| Crystal | Symmetry | System | Functional | Remark | Result | measured |
|---|---|---|---|---|---|---|
| InGaAlVAs$_{4}$ | Pm, #6 | - | r2SCAN0 | - | highest spin magnetic moment among all atomic sites 2.006 μB | - |
| LaIrCoO$_{6}$ | P312, #149 | - | DFT-HSE06 | - | highest spin magnetic moment among all atomic sites 1.169 μB | - |
| CoPtF$_{6}$ | R$\bar{3}$, #148 | -0.8% biaxial strain in the (10-10) plane | r2SCAN+rVV10 | - | highest spin magnetic moment among all atomic sites 2.698 μB | - |
| Cs$_{2}$NaMoF$_{6}$ | Fm$\bar{3}$m, #225 | - | DFT-r2SCAN | - | highest spin magnetic moment among all atomic sites 1.984 μB | - |
| iron thiogallate (FeGa$_{2}$S$_{4}$) | P$\bar{4}$2m, #111 | on the lattice of FeGa2Se4 | DFT-HSE06 | - | highest spin magnetic moment among all atomic sites 3.627 μB | - |
| MgNiO$_{2}$ | I4$_{1}$/amd, #141 | - | OFR2 | not the ground state | highest spin magnetic moment among all atomic sites 1.618 μB | - |
| FrMnCl3 | P63/mmc | - | optB86b-vdW+U | not the ground state | highest spin magnetic moment among all atomic sites 4.591 μB | - |
| Fr$_{2}$MoCuI$_{6}$ | Fm$\bar{3}$m, #225 | at 0.5 GPa | DFT-PBEsol | not the ground state | highest spin magnetic moment among all atomic sites 2.379 μB | - |
| K$_{2}$VI$_{3}$F | Immm, #71 | - | DFT-HSE06 | - | highest spin magnetic moment among all atomic sites 2.434 μB | - |
| cobalt trifluoride (CoF$_{3}$) | R$\bar{3}$c, #167 | - | DFT-r2SCAN | - | highest spin magnetic moment among all atomic sites 3.238 μB | ordered moment = 4.4 μB (for Co, 4.2 K) |
| pyrochlore Lu2V2O7 | Fd-3m | +2.4% uniaxial strain along [110], other dimensions held | DFT-HSE06 | - | highest spin magnetic moment among all atomic sites 0.886 μB; energy difference ΔE with respect to the unstrained lattice 6.560 meV per atom; tension-positive uniaxial stress 7.707 GPa | unstrained Lu2V2O7 (Fd-3m): ordered moment = 0.95 μB (powder, for V, 5 K, SQUID saturation moment per V) |
| Cs2MoBr5 | P4/mmm | - | DFT-HSE06 | not the ground state; doubtful: two programs disagree under PBEsol | highest spin magnetic moment among all atomic sites 2.410 μB | - |
| Ba2ScRuO6 | No. 225 | - | rSCAN | not the ground state | highest spin magnetic moment among all atomic sites 2.011 μB | ordered moment = 2.04 μB (for Ru, 3 K, neutron powder diffraction) |
| Fe$_{2}$BiSbO$_{8}$ | Immm, #71 | +0.8% uniaxial strain along [100] | r2SCAN+rVV10 | - | highest spin magnetic moment among all atomic sites 4.046 μB; energy difference ΔE with respect to the unstrained lattice 0.659 meV per atom; tension-positive uniaxial stress 2.291 GPa | - |
| RbCrF$_{6}$ | R$\bar{3}$, #148 | -2.4% biaxial strain in the (0001) plane | mBJ | - | highest spin magnetic moment among all atomic sites 0.820 μB | - |
| V$_{4}$TiO$_{8}$ | C2/m, #12 | on the lattice of Al4TiO8 | DFT-r2SCAN | - | highest spin magnetic moment among all atomic sites 1.659 μB | - |
| L12 NiPt$_{3}$ | - | - | DFT-r2SCAN | - | highest spin magnetic moment among all atomic sites 1.032 μB | - |
| GdOF | R-3m | - | DFT-r2SCAN | - | highest spin magnetic moment among all atomic sites 6.925 μB | - |
| EuLiSF | P4/nmm | - | PBEsol+SOC | - | highest spin magnetic moment among all atomic sites 6.603 μB; largest orbital moment magnitude on any atom 0.101 μB | - |
| nickel gallium sulfide (NiGa$_{2}$S$_{4}$) | C2/m, #12 | - | DFT-HSE06 | - | highest spin magnetic moment among all atomic sites 1.559 μB | - |
| Li$_{3}$RhO$_{4}$ | Cmmm, #65 | - | HISS | not the ground state | highest spin magnetic moment among all atomic sites 1.041 μB | - |
| stannite-type Cu$_{2}$FeGeSe$_{4}$ | - | - | DFT-HSE06 | - | highest spin magnetic moment among all atomic sites 3.505 μB | - |
| BaSr$_{2}$CoSi$_{2}$O$_{8}$ | P$\bar{3}$m1, #164 | - | DFT-HSE06 | - | highest spin magnetic moment among all atomic sites 2.727 μB | - |
| Sr$_{2}$CoZnO$_{2}$Se$_{2}$ | P3m1, #156 | -1% uniaxial strain along [11-20] | v2-sregTM | not the ground state | highest spin magnetic moment among all atomic sites 2.439 μB | - |